Simulation summary

With MACE-MPA-0 (machine-learned potential), we obtain for NiAs-type chromium antimonide (P63/mmc starting geometry) a mean atomic volume of 21.2 Å^3/atom. In experiments on it, the volume is 19.88 Å³/atom (diffraction).
With GGA-PBEsol, we obtain for Co2NI (No. 115) a Debye temperature (elastic) of 180.9 K.
Calculations on In7P4As3 (No. 8) (biaxial ε∥ = +2.4%, (001) plane) with GGA-PBEsol yield a lattice parameter along the a axis of 18.79 angstrom, a b lattice parameter of 4.317 angstrom, a cell parameter along the c axis of 10.22 angstrom, a mass density of 5.011 g/cc, a ⟨dNN⟩ of 2.579 angstrom and a shortest P–neighbor distance in the first coordination shell of 2.558 angstrom.
Calculations on ordered Sn0.5Ge0.5Se (No. 26) (biaxial ε∥ = -0.5%, (001) plane) with HSE06@PBE yield a calculated bandgap of 1.04 eV.
Calculations on NiCo4Si10 (No. 12) (-1.2% strain applied along the [010] axis) with optB88-vdW yield a mean atomic volume of 13.1 Å^3/atom.
With PET-MAD-S 1.6 (machine-learned potential), we obtain for ZnAlGaSe4 (I-4) a formation energy from the elements of -0.89 eV/atom.
With GGA-PBEsol, we obtain for PdCo2 (No. 164) (biaxial ε∥ = -3%, (0001) plane) a net magnetization of 1.21 μB/atom.
With PET-OMat-S (machine-learned potential), we obtain for NbNi9Ga2 (P4/mmm) an isotropic shear modulus μ (Hill approximation) of 89.65 GPa, a Young's modulus (Voigt–Reuss–Hill average) of 232.4 GPa, an elastic modulus C11 of 274.5 GPa, an elastic modulus C12 of 146.2 GPa, an elastic modulus C13 of 151.8 GPa and an elastic modulus C33 of 260.8 GPa.
Calculations on TiZrHf2S8 (No. 111) with GGA-PBEsol yield a mass density of 5.398 g/cc, a ⟨dNN⟩ of 2.446 angstrom, a lattice parameter along the a axis of 6.120 angstrom, a cell parameter along the c axis of 6.181 angstrom and an average distance from the S site to the atoms in its nearest-neighbour shell of 2.488 angstrom.
With PET-OMat-S (machine-learned potential), we obtain for Os2TiHfAs2 (No. 38) a compression modulus of 194 GPa.
With GFN1-xTB (tight binding), we obtain for Ga4AsN3 (No. 215) a mean atomic volume of 15.2 Å^3/atom.
With MEAM (force field), we obtain for alpha-titanium (No. 194) (+4.5% strain applied along the [11-20] axis) a mean atomic volume of 17.9 Å^3/atom. When unstrained Ti (P63/mmc) is measured, the volume is 17.66 Å³/atom (diffraction).
Calculations on gallium(III) nitride with GGA-PBEsol yield a lowest zone-center optical phonon frequency (negative if imaginary) of 136.1 1/cm, an average ε∞ of 5.859 and a static refractive index n(0) averaged over directions of 2.421. Measurements on it find an electronic permittivity of 5.35 (hexagonal, 298 K) and a refractive index of 2.33 (wurtzite, visible range).
Calculations on titanium(IV) sulfide (No. 194) with LDA yield a compression modulus of 58 GPa. Experimentally, TiS2 (P-3m1) has a bulk modulus of 45.9 GPa.
Calculations on AlTaO4 (P-1) (P-1 order with 71% unlike pairs) with PBE0@PBE yield a calculated bandgap of 6.75 eV.
With PBE+D3, we obtain for cubic BAs (F-43m) an average ε∞ of 9.851.
With PET-MAD-S 1.6 (machine-learned potential), we obtain for Cu2PdO4 (No. 88) an isotropic shear modulus μ (Hill approximation) of 52.58 GPa, a Young's modulus (Voigt–Reuss–Hill average) of 140.2 GPa, an elastic modulus C11 of 255.5 GPa, an elastic modulus C12 of 102.9 GPa, an elastic modulus C13 of 74.30 GPa and an elastic modulus C33 of 251.9 GPa.
Calculations on chalcopyrite silver gallium telluride with GGA-PBE yield a formation energy from the elements of -0.29 eV/atom. In experiments on it, the formation enthalpy is -119.6 kJ/mol (298 K, EMF).
With MACE-MPA-0+D3(BJ) (machine-learned potential), we obtain for Y2In2AlN5 (R-3m) a compression modulus of 172 GPa.
With GGA-PBEsol, we obtain for Zr3Mo2AlN6 (P3m1) a mass density of 7.455 g/cc, a ⟨dNN⟩ of 2.180 angstrom, a lattice parameter along the a axis of 2.965 angstrom, a cell parameter along the c axis of 16.87 angstrom and a mean Al-site bond distance (CN = 6) of 2.070 angstrom.
Calculations on Na2BiSbO4 (P1) with RPBE+D3 (remark: doubtful: it includes the strain energy of another functional's geometry) yield a formation energy from the elements of -1.44 eV/atom.
With r²SCAN, we obtain for ordered Sn0.3125Ge0.6875 (No. 156) (at 3 gigapascals) a calculated bandgap of 0.00 eV.
With LDA, we obtain for Sm2S3 (Pnma) a DOS within ~0.4 eV of EF of 2.574 states/eV per atom, a spin polarization near the Fermi level of 98.04 % and a maximum atom-resolved spin moment of 5.263 μB.
Calculations on MoNbO5 (No. 38) with vdW-DF-C09 yield a DOS within ~0.2 eV of EF of 0.342 states/eV per atom, a spin polarization near the Fermi level of -1.39 % and a maximum atom-resolved spin moment of 0.250 μB.